orthorhombic Ba2LaCu2BiO7 [Pmm2]; MACE-MPA-0 (machine-learned potential); K0 94 GPa
orthorhombic GePbCSn [Pmm2]; PET-MAD-S 1.6 (machine-learned potential) (remark: doubtful: it relaxed to a cell whose proportions differ from the given one's by over 8%); K0 66 GPa
InNaO [P4/mmm]; MACE-MPA-0 (machine-learned potential); K0 61 GPa
orthorhombic HfMnGa2 [Cmmm]; PET-OMat-S (machine-learned potential); K0 93 GPa
PtNi3Al4 [Pm]; DFT (PBE); K0 154 GPa
CoPt2NiSi4 [Pm]; SevenNet-0 (machine-learned potential); K0 171 GPa
3R-InSe; DFT-LDA; K0 29 GPa [observed: bulk modulus 35 GPa (3-layer polytype, ultrasonic measurement)]
orthorhombic CdCl2 [Pnnm]; DFT-LDA; K0 50 GPa
In6AlN5As2 [R3m]; PET-OMat-S (machine-learned potential); K0 88 GPa
InGa2N3 [I-4m2]; DFT (PBEsol); K0 167 GPa
monoclinic MgScSe2I [P2/m], same cell size and shape as MgAlSe2I; PET-OMat-S+D3(BJ) (machine-learned potential); K0 34 GPa
WGeSi2O8 [Pmmm]; PET-OMat-S (machine-learned potential); K0 223 GPa
orthorhombic CdZn3O4 [Amm2]; DFT (PBE); K0 116 GPa
trigonal Al3PAsSb [P3m1]; PET-OMat-S (machine-learned potential); K0 62 GPa
monoclinic Ni3Au3Sn2 [Pm]; PET-OMat-S (machine-learned potential); K0 116 GPa
rhombohedral ScLaBiAlO6 [R3]; CHGNet 0.3.0 (machine-learned potential); K0 136 GPa